Computed values

Crystal	Space group	System	expt.	Method	Volume [Å³/atom]
TiOF2	Cc	-	-	r2SCAN+rVV10	13
KW2O6	P4/mmm	-	-	r²SCAN	13
AcGa2	P6/mmm	-	-	r2SCAN+rVV10	26
CsAuSe4	C2/m	-	-	r2SCAN+rVV10	30
TlBiTe2	I4_1/amd	-	-	r2SCAN+rVV10	34
BaCdS2	Cmc2_1	-	BaCdS2 (Pnma): volume = 26.38 Å³/atom (diffraction)	vdW-DF-cx	26
NaLiTe	P4/nmm	-	NaLiTe (Pnma): volume = 25.07 Å³/atom (diffraction)	r2SCAN+rVV10	25
CdI2-type PtO2	-	-	-	r2SCAN+D4	12
LiPt2Bi3	Fmm2	-	-	GGA-PBE	23
Li8Pt4GaSb3	P-43m	-	-	r²SCAN	15
Y2Sc2Pb2C	I4/mmm	-	-	r²SCAN	23
CaY2Co2	R-3m	-	-	r²SCAN	27
RhSn	P-62m	no spin	RhSn (P213): volume = 16.90 Å³/atom (diffraction)	r²SCAN	19
ScMoC2	Pmmn	-	-	r²SCAN	11
ZrNbSi	I4/mmm	-	-	r²SCAN	18
Li2Al3O4N	Cmc2_1	-	-	r²SCAN	10